{"compound": "defect chalcopyrite HgAl2S4", "method": "PBEsol", "calculated widest DOS gap near the Fermi level EF [eV]": 2.165, "calculated energy gap between occupied and unoccupied states [eV]": 2.165}
{"compound": "tetragonal Rh14CuAl", "space_group": "P4/mmm", "system": "neutral aluminum-on-rhodium antisite (site 3 of 5), 32 atoms/cell", "method": "HSE06", "N(E) within ~0.4 eV of EF [states/eV per atom]": 0.760}
{"compound": "tetragonal TiNi4P2 (001) surface", "space_group": "P42/mnm", "system": "t_film = 8.8 Å", "method": "LDA", "remark": "doubtful: it includes the strain energy of another functional's geometry", "surface formation energy [J/m^2]": 2.44}
{"compound": "Sr2Bi2O5", "space_group": "P21/m", "system": "Ge substituting for Bi (site 2 of 2), 1 in 8", "method": "optPBE-vdW", "net spin magnetisation per cell [μ_B]": 1, "largest local spin magnetic moment μ_spin [μ_B]": 0.233}
{"compound": "monoclinic Sr3Cr2O8 (100) surface", "space_group": "C2", "system": "t_film = 8.6 Å", "method": "LDA", "remark": "doubtful: it includes the strain energy of another functional's geometry", "surface formation energy [J/m^2]": 1.00}
{"compound": "orthorhombic Sn5GeSi6C4", "space_group": "Fmm2", "method": "r2SCAN", "atomic volume [Å^3/atom]": 18.7}
{"compound": "RhCu2Al3", "space_group": "P4/mmm", "system": "Pb substituting for Al (next to 6 Al, 4 Cu and 4 Rh), 1 in 12", "method": "r2SCAN", "energy of substitution [eV]": 3.05}
{"compound": "tetragonal RuNi2Cu", "space_group": "P4/mmm", "method": "MACE-MPA-0 (machine-learned potential)", "minimum optical phonon frequency ω_min at the Γ point (imaginary modes negative) [cm⁻¹]": 122.6}
{"compound": "triclinic Co4Rh2Ni5", "space_group": "P1", "method": "r2SCAN", "magnetic moment [μB per atom]": 1.18}
{"compound": "orthorhombic KSmF4 (001) surface", "space_group": "Pnma", "system": "t_film = 15.3 Å", "method": "r2SCAN", "remark": "doubtful: it includes the strain energy of another functional's geometry", "surface formation energy [J/m^2]": 0.48}
{"compound": "ZrGaSe", "space_group": "P4/nmm", "system": "(100) surface, 3.7 Å film", "method": "PBEsol", "N(E) within ~0.2 eV of EF [states/eV per atom]": 0.509}
{"compound": "tetragonal MgSc2Ir (110) surface", "space_group": "P4/mmm", "system": "t_film = 13.2 Å", "method": "HSE06", "N(E) within ~0.2 eV of EF [states/eV per atom]": 0.479}
{"compound": "TiMo3Se5Te3", "space_group": "P1", "method": "r²SCAN+rVV10", "cell length a [angstrom]": 3.339, "lattice constant b [angstrom]": 6.008, "c-axis length [angstrom]": 14.08}
{"compound": "tetragonal BaAl2Te4 (101) surface", "space_group": "P4/nbm", "system": "t_film = 10.5 Å", "method": "WC", "remark": "doubtful: the cells may differ in a second way, such as a distortion that only some of them made, so their differences needn't come from the stated change", "EA [eV]": 3.29}
{"compound": "hexagonal Al2O3", "space_group": "P63/mmc", "method": "sX-LDA", "calculated smallest direct gap [eV]": 6.005, "lab value": "Al2O3 (R-3c): band gap 8.8 eV"}
{"compound": "hexagonal Ti5Si3", "space_group": "P63/mcm", "system": "niobium dopant on a titanium site (8-fold site), site fraction 1/20", "method": "PET-OMAD-S (machine-learned potential)", "energy of substitution [eV]": 0.21}
{"compound": "monoclinic RhAgTe4", "space_group": "P2/m", "method": "SevenNet-0 (machine-learned potential)", "atomic volume [Å^3/atom]": 27.1}
{"compound": "D03 Fe3Al", "method": "v2-sregTM", "N(E) within ~0.4 eV of EF [states/eV per atom]": 0.931, "spin polarization near the Fermi level [%]": -37.01, "largest local spin magnetic moment μ_spin [μ_B]": 2.329, "lab value": "ordered moment 1.46 μB (for Fe, Fe II site, average)"}
{"compound": "rhombohedral Ga5Al3N4P4", "space_group": "R3m", "system": "carbon dopant on a nitrogen site (site 2 of 4), site fraction 1/12", "method": "rVV10", "remark": "doubtful", "net spin magnetisation per cell [μ_B]": 0.003, "largest local spin magnetic moment μ_spin [μ_B]": 0.000}
{"compound": "CrRh2", "space_group": "I4/mmm", "system": "(110) surface, 9.4 Å film", "method": "vdW-DF-C09", "work function φ [eV]": 4.68}
{"compound": "tetragonal Hf3TiC2N2", "space_group": "P4/mmm", "system": "neutral nitrogen-on-carbon antisite (next to 6 Hf), 32 atoms/cell", "method": "HSE06", "N(E) within ~0.4 eV of EF [states/eV per atom]": 0.246}
{"compound": "rhombohedral Bi2SbTe (10-10) surface", "space_group": "R-3m", "system": "t_film = 8.0 Å", "method": "HSEsol", "work function φ [eV]": 4.44}
{"compound": "MgSiO3 post-perovskite", "space_group": "Cmcm", "system": "Ru substituting for Mg, 1 in 12", "method": "PBEsol", "energy of substitution [eV]": 6.87}
{"compound": "Sc4Cu3AgO8", "space_group": "Imm2", "method": "r2SCAN", "ΔE_mix vs. P63/mmc ScCuO2 and P63/mmc ScAgO2 [meV/atom]": 7.028}
{"compound": "PtTe2", "system": "titanium dopant on a platinum site in a sheet, site fraction 1/12", "method": "PBEsol", "remark": "doubtful", "energy of substitution [eV]": -0.44}
{"compound": "hexagonal CaPtAs", "space_group": "P-6m2", "method": "SG4", "N(E) within ~0.2 eV of EF [states/eV per atom]": 0.513}
{"compound": "Zr3Rh2PdAl3", "space_group": "P-62m", "system": "(10-10) surface, 12.3 Å film", "method": "HSE06", "N(E) within ~0.2 eV of EF [states/eV per atom]": 0.506}
{"compound": "monoclinic Ga8SeS7", "space_group": "Cm", "method": "PET-MAD-S 1.6+D3(BJ) (machine-learned potential)", "atomic volume [Å^3/atom]": 21.7}
{"compound": "orthorhombic Fr2ZnSe2", "space_group": "Ibam", "system": "gallium dopant on a zinc site, site fraction 1/6", "method": "PBEsol", "remark": "doubtful: the moment doesn't fit the electron count, so bands are partly filled on this k-mesh", "net spin magnetisation per cell [μ_B]": 0.889, "largest local spin magnetic moment μ_spin [μ_B]": 0.181}
{"compound": "tetragonal Ba2NiO4", "space_group": "I4/mmm", "method": "r²SCAN+rVV10", "N(E) within ~0.4 eV of EF [states/eV per atom]": 0.892}
{"compound": "hexagonal K2NaBi (10-10) surface", "space_group": "P63/mmc", "system": "t_film = 4.9 Å", "method": "MS0", "remark": "doubtful: it includes the strain energy of another functional's geometry", "surface formation energy [J/m^2]": 0.27}
{"compound": "hexagonal Cs3AuO (10-10) surface", "space_group": "P63/mmc", "system": "t_film = 20.1 Å", "method": "r2SCAN", "surface formation energy [J/m^2]": 0.10}